First-principles data

zinc-blende CdS [F-43m], +1.5% uniaxial strain along [111]
functional: DFT-r2SCAN
volume: 25.6 Å³/atom
measured: unstrained CdS (F-43m): volume 24.81 Å³/atom (diffraction)

loellingite FeAs2
functional: DFT-HSE06
volume: 14.7 Å³/atom
measured: volume 15.19 Å³/atom (diffraction)

Ga3AlSb3As [Pm]
functional: PET-OMat-S (machine-learned potential)
formation energy: -0.17 eV/atom

BiSbSeTe2 [P2/m], uniaxially strained by +1.5% along [010], zero transverse strain
functional: HSE06+D3(BJ)
calculated band gap: 0.19 eV

BeZnAt4 [C2]
functional: r²SCAN+D3(BJ)
highest zone-centre vibration of the computed cell: 399.0 cm⁻¹
energy of mixing from BeAt2 and ZnAt2 in the Ibam structure: 7.270 meV/atom

V5Ge [Cmmm]
functional: TPSS
remark: doubtful: it includes the strain energy of another functional's geometry
formation energy: -0.22 eV/atom

Co2PtNiAl2 [P-4m2]
functional: PET-OMat-S (machine-learned potential)
highest zone-centre vibration of the computed cell: 398.4 cm⁻¹

beta-GaS [P63/mmc], uniaxial strain ∥ [11-20]: +2%
functional: HSE06+D3
remark: without LO-TO splitting
highest zone-center phonon frequency: 364 cm-1
measured: unstrained GaS (β, P63/mmc): highest zone-centre phonon 357.6 cm⁻¹ (298 K, A1g mode, Raman)

SrCaSbI [R3m]
functional: DFT-PBEsol
calculated band gap: 1.02 eV

RbNa2YCl6 [R3]
functional: DFT-r2SCAN
static dielectric constant: 5.7

MoAu2Cu [P4mm]
functional: MS2
remark: doubtful
mean Fermi velocity: 4.034 10⁵ m/s

TaVRu2 [P4/mmm]
functional: DFT-PBEsol
elastic constant C13: 240.2 GPa
elastic constant C33: 315.9 GPa
elastic constant C44: 84.96 GPa
Poisson's ratio (Hill average): 0.374
longitudinal speed of sound in a polycrystal: 5.435 km/s
transverse speed of sound in a polycrystal: 2.441 km/s

BaCdGa2Al [I-4m2]
functional: optPBE-vdW
volume: 24.5 Å³/atom

MgAs2 [I4122], applied [110]–[001] shear of +3.6%
functional: DFT-r2SCAN
mean distance to the nearest neighbour: 2.524 Å
shortest distance from Mg to its first shell of neighbours: 2.644 Å
longest distance from Mg to its first shell of neighbours: 2.691 Å

Ta2NbWRu2 [Cmmm], under an applied pressure of 10 GPa
functional: DFT-r2SCAN
density of states within about 0.2 eV of the Fermi level: 0.608 states/eV per atom

Pb5C4Ge [I-4m2], under biaxial strain of -0.5% in the (001) plane
functional: DFT-HSE06
calculated band gap: 0.00 eV

ZrSb2 [I4/mcm]
functional: DFT-PBEsol
remark: doubtful
phonon-limited resistivity at 300 K: 42.5 μΩ cm

orthorhombic LaScO3, uniaxial strain ∥ [010]: +1.2%
functional: r²SCAN+D3(BJ)-ATM
volume: 13.3 Å³/atom
measured: unstrained LaScO3 (Pnma): volume 13.31 Å³/atom (diffraction)

Ag2InSnSb2 [R3m]
functional: DFT-PBEsol
formation energy: 0.04 eV/atom

PtAu2 [C2/m]
functional: DFT-HSE06
volume: 16.7 Å³/atom

LaIrAl5 [P4/mmm]
functional: r²SCAN+SOC
volume: 19.3 Å³/atom

CrSe2 [Pa-3]
functional: DFT-HSE06
net magnetic moment: 0.69 μB/atom

AgAl6 [C2/m]
functional: DFT-PBEsol
lowest optical phonon at the zone centre (negative if imaginary): 75.62 cm⁻¹
electron-phonon coupling constant λ: 0.489
electrons' mean free path at 300 K: 12.35 nm

CaTlO6Cl [P312]
functional: MACE-MPA-0 (machine-learned potential)
lowest optical phonon at the zone centre (negative if imaginary): -65.56 cm⁻¹

H2CdO2 [Cm]
functional: DFT-HSE06
calculated band gap: 3.44 eV
measured: H2CdO2 (P-3m1): band gap 4.45 eV (nanostructure, 40 nm, optical absorption)

TaRu2Al [I-4m2]
functional: DFT (LDA)
formation energy: -0.40 eV/atom

Ga5Al3P5As3 [P3m1]
functional: GAM
volume: 22.0 Å³/atom

Ta3Cu [P4/mmm]
functional: OFR2
volume: 16.3 Å³/atom

Zr2SiSb3 [P-4m2]
functional: HISS+SOC
calculated band gap: 0.00 eV

KGaSnS4 [I-4]
functional: DFT-r2SCAN
hole mass (harmonic mean over directions): 1.250 m_e

SnGe [P3m1]
functional: DFT-PBEsol
volume: 28.6 Å³/atom

CoMg [Pm-3m]
functional: optPBE-vdW
volume: 14.0 Å³/atom
measured: CoMg (Fd-3m): volume 15.57 Å³/atom (diffraction)